Computed values

Compound  Symmetry  System  lab value  Theory  Calculated max. energy gap near EF [eV]  Calculated HOMO-LUMO gap [eV]
Cu2SiS3  Cmc21, no. 36  zinc incorporated on the copper sublattice (ZnCu), 1/12 substitution  undoped Cu2SiS3 (Cc): band gap 2.56 eV (powder)  PBEsol  0.994  0.000